First-principles data

Q: What does r2SCAN + SOC give for electrons in Rb2ScSi4O10F in I4/m?
A: The (PF/τ)_max (300 K, abs(S) ≥ 100 μV/K) is 3.0 ×10¹⁰ W/(m K² s) and the (PF/τ)_max (600 K, abs(S) ≥ 100 μV/K) is 7.7 ×10¹⁰ W/(m K² s).

Q: What does r2SCAN + SOC give for conduction electrons in tetragonal thallium periodate (TlIO₄) in I4₁/a, no. 88?
A: The Seebeck coefficient at room temperature and a carrier concentration of 1e+18 cm⁻³ is -581 uV/K, the Seebeck coefficient at room temperature and a carrier concentration of 1e+19 cm⁻³ is -384 uV/K, the Seebeck coefficient at room temperature and a carrier concentration of 1e+20 cm⁻³ is -196 uV/K and the Seebeck coefficient at room temperature and a carrier concentration of 1e+21 cm⁻³ is -62 uV/K.

Task: estimate the r2SCAN+U result for monoclinic vanadium sesquioxide.
Answer: single-axis rms displacement u_rms (V, 298 K) 0.058 Å and single-axis rms displacement u_rms (O, 298 K) 0.068 Å

Task: estimate the r2SCAN result for hexagonal CsCa(CO₃)F in P-62m, no. 189.
Answer: rms thermal displacement of O atoms parallel to c at 298 K 0.146 Å, rms displacement of O perpendicular to c at 298 K 0.099 Å, rms thermal displacement of F atoms parallel to c at 298 K 0.092 Å and rms displacement of F perpendicular to c at 298 K 0.148 Å

Q: What does r2SCAN+U give for tetragonal CrTiWO₆ in P4₂nm, no. 102?
A: The mean on-site interatomic force constant (IFC) for Cr is 351 N/m, the mean on-site interatomic force constant (IFC) for Ti is 281 N/m, the mean on-site interatomic force constant (IFC) for W is 497 N/m and the mean on-site interatomic force constant (IFC) for O is 233 N/m.

Task: estimate the r2SCAN + SOC result for hole carriers in γ-tin nitride (remark: The undoped crystal's own electrons and holes change the coefficient by 10 μV/K or more up to 10¹⁹ per cm³ at 900 K, and the second set's often at heavier doping and lower temperature too. Those values, of which some even have their sign reversed, hang on the gap, and on giving electrons and holes the same relaxation time. r2SCAN usually makes a gap too narrow. HSE06 gives these bands a gap of 1.64 eV).
Answer: maximum PF/τ at room temperature 71 ×10¹⁰ W/(m K² s), maximum PF/τ at 600 K 85 ×10¹⁰ W/(m K² s) and maximum PF/τ at 900 K 90 ×10¹⁰ W/(m K² s)

Task: estimate the r2SCAN result for monoclinic ordered CaSe₀.₂S₀.₈ in C2/m, no. 12.
Answer: mean on-site interatomic force constant (IFC) for Ca 87 N/m, mean on-site interatomic force constant (IFC) for Se 98 N/m and mean on-site interatomic force constant (IFC) for S 89 N/m

Q: What does r2SCAN+U give for rhombohedral Ba₂CoB₆O₁₂ in R-3, no. 148 (remark: without LO-TO splitting)?
A: The top zone-centre optical mode is 1541 1/cm.

Task: estimate the r2SCAN and r2SCAN+rVV10 result for monoclinic AuPS₂ in Pm, no. 6.
Answer: RI for light linearly polarised in the direction θ = 3° (from z), φ = 180° (from x) 2.410, RI for light linearly polarised in the direction θ = 87° (from z), φ = 0° (from x) 2.751 and refractive index n_b (E ∥ b) 2.841

Task: estimate the r2SCAN result for BaPdSn3 in I4mm.
Answer: intrinsic resistivity at 300 K 20 uOhm cm

Task: estimate the r2SCAN result for baryte (barium sulfate).
Answer: volume per atom 15 Å³ per atom
Experiment gives it a volume of 14.44 Å³/atom (293 K, diffraction).

Task: estimate the HSE06 + SOC result for conduction electrons in monoclinic SrInTaO₅ in C2/c, no. 15.
Answer: maximum PF/τ at room temperature 2.8 ×10¹⁰ W/(m K² s), maximum PF/τ at 600 K 7.6 ×10¹⁰ W/(m K² s) and maximum PF/τ at 900 K 13 ×10¹⁰ W/(m K² s)

Task: estimate the r2SCAN result for tetragonal SrAc₂H₄S₂ in I4/mmm, no. 139 (at a temperature of 600 K).
Answer: κ_L along a 4.0 W/(m K), lattice thermal conductivity along the b axis 4.0 W/(m K) and lattice thermal conductivity along the c axis 2.2 W/(m K)

Task: estimate the r2SCAN + SOC result for conduction electrons in B1 zirconium carbide (remark: The undoped crystal's own electrons and holes change the coefficient by 10 μV/K or more up to 10²¹ per cm³ at 300 K, up to 10²¹ at 600 K and up to 10²¹ at 900 K, and the second set's often at heavier doping and lower temperature too. Those values hang on the overlap, and on giving electrons and holes the same relaxation time. r2SCAN can close a real gap. HSE06 gives these bands no gap).
Answer: Seebeck coefficient at 900 K and a carrier concentration of 1e+18 cm⁻³ -15 uV/K, Seebeck coefficient at 900 K and a carrier concentration of 1e+19 cm⁻³ -15 uV/K, Seebeck coefficient at 900 K and a carrier concentration of 1e+20 cm⁻³ -16 uV/K and Seebeck coefficient at 900 K and a carrier concentration of 1e+21 cm⁻³ -25 uV/K

Task: estimate the r2SCAN + SOC result for conduction electrons in delafossite PrCuO₂.
Answer: maximum PF/τ at room temperature 12 ×10¹⁰ W/(m K² s), maximum PF/τ at 600 K 32 ×10¹⁰ W/(m K² s) and maximum PF/τ at 900 K 55 ×10¹⁰ W/(m K² s)

Q: What does r2SCAN + SOC give for conduction electrons in orthorhombic CdBeTe₂ in Pmn2₁, no. 31?
A: The Seebeck coefficient at room temperature and a carrier concentration of 1e+18 cm⁻³ is -410 uV/K, the Seebeck coefficient at room temperature and a carrier concentration of 1e+19 cm⁻³ is -219 uV/K, the Seebeck coefficient at room temperature and a carrier concentration of 1e+20 cm⁻³ is -77 uV/K and the Seebeck coefficient at room temperature and a carrier concentration of 1e+21 cm⁻³ is -41 uV/K.